Ga2Hg2Sr (P4/nmm), -2% biaxial strain in the (110) plane; PBEsol; energy difference ΔE with respect to the unstrained lattice: 6.496 meV atom⁻¹; mean in-plane normal stress in the tension-positive convention: -1.958 GPa
Lu8O8H7F (R3m), at 5 GPa; PET-MAD-S 1.6+D3(BJ) (machine-learned potential); average volume per atom: 11.2 Å³/atom
TaWZrS6 (Cm); rev-vdW-DF2; formation energy from the elements: -1.18 eV/atom
Ga2CrSb2 (Ibam); MGGAC; density of states N(E) averaged over approximately EF ± 0.2 eV: 0.083 states/eV per atom; spin polarisation in the vicinity of the Fermi level: -47.86 %; maximum local spin moment: 2.274 Bohr magnetons [experiment: Ga2CrSb2 (orthorhombic Iba2): ordered moment 1.5 μB (ceramic, for Cr, SQUID magnetometry)]
K3TaSeTe3 (R3m); r2SCAN; average volume per atom: 38.1 Å³/atom
In2AlCu3Y3 (Ama2); PBEsol; formation energy from the elements: -0.46 eV/atom
V4W (I4/m), +2% biaxial strain in the (001) plane; PET-OMAD-S (machine-learned potential); average volume per atom: 13.7 Å³/atom
WMnC2 (P6_3/mmc), on the lattice of MnWN2; PBEsol+SOC; density of states N(E) averaged over approximately EF ± 0.2 eV: 0.518 states/eV per atom; maximum local spin moment: 0.433 Bohr magnetons; largest single-atom μ_orb (magnitude): 0.003 Bohr magnetons
1T-silicon ditelluride, -1.5% uniaxial strain along [11-20]; BEEF-vdW; average volume per atom: 29.3 Å³/atom
C8H10N2O6 (P1), at 3 GPa; MS-B86bl; computed lowest direct band-gap energy E_dir: 2.493 eV
Rb2CsI3Br6 (C2/m); HSE06; electron effective mass: 0.78 m_0
Li2PtY3 (P-3m1); LAK (remark: doubtful: it includes the strain energy of another functional's geometry); formation energy from the elements: -0.45 eV/atom